Calculated properties

When In5As3S3 (space group Pmm2) is calculated with PBEsol, the volume per atom is 28.2 A^3/atom.

When CoCu5 (space group P2/m) is calculated with PBEsol, the volume per atom is 11.2 A^3/atom.

Experimentally, Ge (Fd-3m) has a volume of 22.64 Å³/atom (298 K, diffraction). We ran Tersoff (force field) on 4H-Ge (space group P63/mmc) and found that its volume per atom is 22.6 A^3/atom.

When Sr2GeO4 (space group P2_1/m) (at a pressure of 4 GPa) is calculated with r²SCAN, the volume per atom is 14.8 A^3/atom.

We ran LDA on Pd3LiAg2O6 (space group P2/m) and found that its volume per atom is 12.1 A^3/atom.

Measurements on unstrained CdS (F-43m) find a volume of 24.81 Å³/atom (diffraction). When zinc-blende CdS (space group F-43m) (-0.5% uniaxial strain along [001]) is calculated with LAK, the volume per atom is 26.5 A^3/atom.

In experiments on unstrained PtTe2 (P-3m1), the volume is 24.43 Å³/atom (diffraction). When PtTe2 (space group P-3m1) (-1.6% biaxial strain in the (0001) plane) is calculated with rev-vdW-DF2, the volume per atom is 26.1 A^3/atom.

When Ir6SnPb5 (space group R32) is calculated with r²SCAN, the volume per atom is 20.8 A^3/atom.

When Nb2Al (space group I4/mmm) is calculated with OFR2, the volume per atom is 17.1 A^3/atom.

When In2SbPS6 (space group Pmn21) is calculated with r²SCAN, the volume per atom is 24.6 A^3/atom.

When La3Y3Bi3Te2Se (space group Cm) is calculated with HSE06, the volume per atom is 31.6 A^3/atom.

Experiment gives unstrained HfO2 (P21/c) a volume of 11.53 Å³/atom (diffraction). We ran PBEsol on o-HfO2 (space group Pca2_1) (-3% [001] uniaxial strain) and found that its volume per atom is 10.7 A^3/atom.

When AlGeO3 (space group P-31m) (at a pressure of 10 GPa) is calculated with r²SCAN, the volume per atom is 11.0 A^3/atom.

We ran r²SCAN on TaSe4 (space group P4/mcc) and found that its volume per atom is 22.9 A^3/atom.

When CaZnAsCl (space group R-3m) is calculated with LDA+U, the volume per atom is 21.6 A^3/atom.

As measured, RbLaF4 (Pnma) has a volume of 16.84 Å³/atom (295 K, diffraction). When RbLaF4 (space group P4/mmm) is calculated with PET-MAD-S 1.6 (machine-learned potential), the volume per atom is 18.2 A^3/atom.

When AlBN2 (space group Pmc2_1) (at a pressure of 2 GPa) is calculated with WC, the volume per atom is 8.0 A^3/atom.

We ran r²SCAN on cubic MnZrF6 (biaxially strained by +0.5% in the (001) plane) and found that its volume per atom is 17.6 A^3/atom.

When Li2CrOF5 (space group Cm) is calculated with revPBE0, the volume per atom is 11.9 A^3/atom.

When zinc blende AlP (-1% [110] uniaxial strain) is calculated with PBEsol+D3, the volume per atom is 20.2 A^3/atom.

When AgCuCdSnSeS3 (space group P1) (biaxially strained by +1.5% in the (010) plane) is calculated with r²SCAN+D3(BJ)-ATM, the volume per atom is 23.5 A^3/atom.

We ran LDA on Sr2PtAgN (space group P4/mmm) and found that its volume per atom is 21.2 A^3/atom.

We ran r²SCAN+SOC on TiTaMoRu3 (space group P3m1) and found that its volume per atom is 15.0 A^3/atom.

When MgP2O6 (space group P-31m) is calculated with PET-OMAD-S (machine-learned potential), the volume per atom is 8.7 A^3/atom.

When SrInZn2Ga (space group Imm2) is calculated with r²SCAN, the volume per atom is 21.9 A^3/atom.

When unstrained Bi2Te3 (R-3m) is measured, the volume is 33.87 Å³/atom (diffraction). When tellurobismuthite (Bi2Te3) (-1.5% [11-20] uniaxial strain) is calculated with GFN1-xTB (tight binding), the volume per atom is 30.1 A^3/atom.

As measured, unstrained SiC (R3m) has a volume of 10.33 Å³/atom (diffraction). We ran Tersoff (force field) on SiC (space group Imm2) (biaxially strained by +2.25% in the (010) plane) (remark: doubtful: it relaxed to a cell whose proportions differ from the given one's by over 8%) and found that its volume per atom is 10.7 A^3/atom.

We ran HSE06 on Heusler ZrPd2Al (space group Fm-3m) (+2% biaxial strain in the (001) plane) and found that its volume per atom is 16.7 A^3/atom.

We ran PBEsol on Ba2MgIn3 (space group Cm) (at 2 GPa) and found that its volume per atom is 29.9 A^3/atom.

When La2CuAuZn4Ge2 (space group Amm2) is calculated with PBEsol, the volume per atom is 18.9 A^3/atom.

When MoAs (space group P4/nmm) is calculated with PBEsol, the volume per atom is 15.3 A^3/atom.

We ran LDA on Ti2ZnSi (space group P4/mmm) and found that its volume per atom is 14.0 A^3/atom.